Simulation summary

MnNi (R3̄m, no. 166) by DFT (LDA) → unit-cell parameter a 2.400 Å, unit-cell parameter c 12.04 Å, density ρ 9.425 g/cc, average nearest-neighbor distance 2.400 Å, shortest Mn nearest-neighbour distance 2.400 Å, largest Mn–ligand distance in the first coordination shell 2.439 Å
ilmenite-type ZnGeO3 (R-3) by DFT (PBE) → unit-cell parameter a 5.042 Å, unit-cell parameter c 14.06 Å, density ρ 5.989 g/cc, average nearest-neighbor distance 1.928 Å, shortest Zn nearest-neighbour distance 2.018 Å, largest Zn–ligand distance in the first coordination shell 2.018 Å; vs observed: a = 4.957, c = 13.86 Å (ilmenite type, high-pressure phase)
rhombohedral NbNaO₃ (R3c, no. 161) by DFT (PBEsol) → unit-cell parameter a 5.489 Å, unit-cell parameter c 13.71 Å, density ρ 4.563 g/cc, average nearest-neighbor distance 1.995 Å; vs observed: a = 5.486, c = 13.73 Å (84 K, diffraction); NbNaO3 (orthorhombic, Pbcm): density 4.55 g/cm³
Ir₃CoHf₄Sb₄ (P4̄3m, no. 215) by DFT (r2SCAN) → unit-cell parameter a 6.232 Å, density ρ 12.60 g/cc, average nearest-neighbor distance 2.661 Å, shortest Ir nearest-neighbour distance 2.711 Å, largest Ir–ligand distance in the first coordination shell 2.722 Å
Se₅Te (C2, no. 5), biaxial ε∥ = -1.5%, (010) plane by PBE+D3(BJ) → unit-cell parameter a 12.49 Å, lattice constant b 4.147 Å, unit-cell parameter c 7.035 Å, density ρ 5.727 g/cc, average nearest-neighbor distance 2.488 Å, shortest Te nearest-neighbour distance 2.654 Å
WTiNa₂O₆ (R3, no. 146) by DFT (PBE) → unit-cell parameter a 5.455 Å, unit-cell parameter c 13.56 Å, density ρ 5.327 g/cc, average nearest-neighbor distance 1.975 Å, shortest O nearest-neighbour distance 1.854 Å, largest O–ligand distance in the first coordination shell 2.034 Å
InGaN2 (P3m1), at 6 GPa by DFT (PBE) → unit-cell parameter a 3.350 Å, unit-cell parameter c 5.500 Å, density ρ 6.603 g/cc, average nearest-neighbor distance 1.992 Å
PbTiO2S (Pmm2) by rev-vdW-DF2 → unit-cell parameter a 3.744 Å, lattice constant b 4.893 Å, unit-cell parameter c 4.468 Å, density ρ 6.473 g/cc, average nearest-neighbor distance 2.124 Å
Sn₂CuAu (P3̄1m, no. 162) by DFT (PBEsol) → unit-cell parameter a 7.360 Å, unit-cell parameter c 5.240 Å, density ρ 10.09 g/cc, average nearest-neighbor distance 2.684 Å, shortest Sn nearest-neighbour distance 2.748 Å, largest Sn–ligand distance in the first coordination shell 2.826 Å
Pb₁₀S₉Se (C2/m, no. 12), uniaxial [001] strain of +4.5% by DFT (r2SCAN) → unit-cell parameter a 30.21 Å, lattice constant b 4.137 Å, unit-cell parameter c 8.857 Å, density ρ 7.398 g/cc, average lateral strain -1.362 %
AuInO (Cmme, no. 67), biaxial ε∥ = -1%, (100) plane by DFT (PBEsol) → unit-cell parameter a 6.282 Å, lattice constant b 8.391 Å, unit-cell parameter c 4.455 Å, density ρ 9.270 g/cc, average nearest-neighbor distance 2.112 Å, shortest Au nearest-neighbour distance 2.012 Å
Cu₅Ni (C2/m, no. 12) by DFT (PBEsol) → unit-cell parameter a 12.96 Å, lattice constant b 2.520 Å, unit-cell parameter c 4.322 Å, density ρ 9.375 g/cc, average nearest-neighbor distance 2.491 Å, β angle of the conventional unit cell 109.1 °
HfGe2SiO8 (Pm), -1.6% biaxial strain in the (001) plane by DFT (PBEsol) → unit-cell parameter a 4.394 Å, lattice constant b 2.872 Å, unit-cell parameter c 9.154 Å, density ρ 6.898 g/cc, average nearest-neighbor distance 1.861 Å, shortest Hf nearest-neighbour distance 2.004 Å
BiInCu₆ (Pmm2, no. 25), biaxial ε∥ = +3%, (001) plane by DFT (PBE) → unit-cell parameter a 4.391 Å, lattice constant b 5.847 Å, unit-cell parameter c 4.932 Å, density ρ 9.246 g/cc, average nearest-neighbor distance 2.627 Å, shortest Cu nearest-neighbour distance 2.514 Å
MoTiSe₄ (P6̄m2, no. 187), uniaxial [0001] strain of +2% by PBE+D3(BJ) → unit-cell parameter a 3.351 Å, unit-cell parameter c 12.72 Å, density ρ 6.173 g/cc, average nearest-neighbor distance 2.541 Å, shortest Ti nearest-neighbour distance 2.540 Å, largest Ti–ligand distance in the first coordination shell 2.540 Å
Co₆LiGe₃Si₃ (P6̄m2, no. 187), pressure: 3 GPa by DFT (PBE) → unit-cell parameter a 4.955 Å, unit-cell parameter c 7.456 Å, density ρ 6.942 g/cc, average nearest-neighbor distance 2.360 Å, mean distance d_avg of the 2 nearest atoms from the Li site 2.465 Å
CdBe₃O₄ (Pm, no. 6), biaxial ε∥ = +1.5%, (001) plane by DFT (PBEsol) → unit-cell parameter a 4.630 Å, lattice constant b 2.861 Å, unit-cell parameter c 5.821 Å, density ρ 4.383 g/cc, average nearest-neighbor distance 1.668 Å, shortest Cd nearest-neighbour distance 2.155 Å
SrKCO₃F (P6̄m2, no. 187), uniaxial [0001] strain of +0.75% by DFT (PBEsol) → unit-cell parameter a 5.232 Å, unit-cell parameter c 4.730 Å, density ρ 3.047 g/cc, average nearest-neighbor distance 1.835 Å, shortest O nearest-neighbour distance 1.298 Å, largest O–ligand distance in the first coordination shell 1.298 Å; vs observed: unstrained SrKCO3F (P-6m2): a = 5.26, c = 4.696 Å
TaBiPb₂O₆ (R3̄, no. 148) by DFT (r2SCAN) → unit-cell parameter a 6.114 Å, unit-cell parameter c 14.01 Å, density ρ 9.891 g/cc, average nearest-neighbor distance 2.150 Å
NbTaYLaO₈ (P2, no. 3), biaxial ε∥ = +0.75%, (001) plane by DFT (PBEsol) → unit-cell parameter a 5.227 Å, lattice constant b 5.589 Å, unit-cell parameter c 5.344 Å, density ρ 6.745 g/cc, average nearest-neighbor distance 1.989 Å, shortest La nearest-neighbour distance 2.387 Å
SrCaHf2O6 (Fm-3m) by DFT (PBEsol) → unit-cell parameter a 8.159 Å, density ρ 7.102 g/cc, average nearest-neighbor distance 2.209 Å
InSc₂Y₂N₅ (I4mm, no. 107), biaxial ε∥ = -1%, (001) plane by DFT (PBEsol) → unit-cell parameter a 3.277 Å, unit-cell parameter c 23.61 Å, density ρ 5.929 g/cc, average nearest-neighbor distance 2.257 Å, shortest N nearest-neighbour distance 2.167 Å, out-of-plane strain normal to (001) 0.933 %
Cu3Au-type InPt₃, biaxial ε∥ = -0.8%, (111) plane by DFT (PBEsol) → unit-cell parameter a 3.981 Å, density ρ 18.43 g/cc, average nearest-neighbor distance 2.800 Å, shortest In nearest-neighbour distance 2.800 Å, largest In–ligand distance in the first coordination shell 2.830 Å, out-of-plane strain normal to (111) 0.746 %; vs observed: unstrained InPt3 (Cu3Au type, Pm-3m): a = 3.99 Å; unstrained InPt3 (yixunite, Pm-3m): density 18.33 g/cm³
ZrHfO₄ (R3̄m, no. 166), pressure: 2 GPa by DFT (PBEsol) → unit-cell parameter a 3.563 Å, unit-cell parameter c 17.46 Å, density ρ 8.662 g/cc, average nearest-neighbor distance 2.177 Å, shortest O nearest-neighbour distance 2.173 Å, largest O–ligand distance in the first coordination shell 2.191 Å
Ga₂Ni₂ZrSr (Imm2, no. 44), pressure: 0.5 GPa by DFT (PBE) → unit-cell parameter a 3.895 Å, lattice constant b 8.023 Å, unit-cell parameter c 7.328 Å, density ρ 6.319 g/cc, average nearest-neighbor distance 2.592 Å
GeSi₂ (Cm, no. 8), uniaxial [100] strain of -1% by DFT (PBEsol) → unit-cell parameter a 14.34 Å, lattice constant b 3.896 Å, unit-cell parameter c 9.323 Å, density ρ 3.418 g/cc, average nearest-neighbor distance 2.365 Å, shortest Ge nearest-neighbour distance 2.388 Å
Al2AsSb (P3m1), +2% uniaxial strain along [1-100] by DFT (LDA) → unit-cell parameter a 4.207 Å, unit-cell parameter c 13.64 Å, density ρ 4.035 g/cc, average nearest-neighbor distance 2.520 Å, shortest As nearest-neighbour distance 2.459 Å, largest As–ligand distance in the first coordination shell 2.537 Å
C40 VSi2 (P6422), -1.5% uniaxial strain along [11-20] by DFT (PBE) → unit-cell parameter a 4.557 Å, unit-cell parameter c 6.377 Å, density ρ 4.692 g/cc, average nearest-neighbor distance 2.488 Å, shortest V nearest-neighbour distance 2.503 Å, largest V–ligand distance in the first coordination shell 2.677 Å; vs observed: unstrained VSi2 (CrSi2 type, P6222): density 4.71 g/cm³ (X-ray density); unstrained VSi2 (hexagonal, P6222): a = 4.6, c = 6.4 Å
TiSiC₂ (P3m1, no. 156) by DFT (PBE) → unit-cell parameter a 3.200 Å, unit-cell parameter c 10.66 Å, density ρ 3.513 g/cc, average nearest-neighbor distance 1.947 Å, shortest C nearest-neighbour distance 1.899 Å, largest C–ligand distance in the first coordination shell 2.093 Å
SnHfSr₂Se₆ (P4/mmm, no. 123), pressure: 2.5 GPa by DFT (PBEsol) → unit-cell parameter a 7.260 Å, unit-cell parameter c 5.112 Å, density ρ 5.832 g/cc, average nearest-neighbor distance 2.763 Å, mean distance d_avg of the 2 nearest atoms from the Se site 2.563 Å
VHgLiF₆ (P3̄1c, no. 163) by PBE+U → unit-cell parameter a 5.285 Å, unit-cell parameter c 9.948 Å
Zn₅V₂Rb₂Sb₂ (Cmcm, no. 63) by DFT (PBE) → unit-cell parameter a 10.67 Å, lattice constant b 9.164 Å, unit-cell parameter c 12.22 Å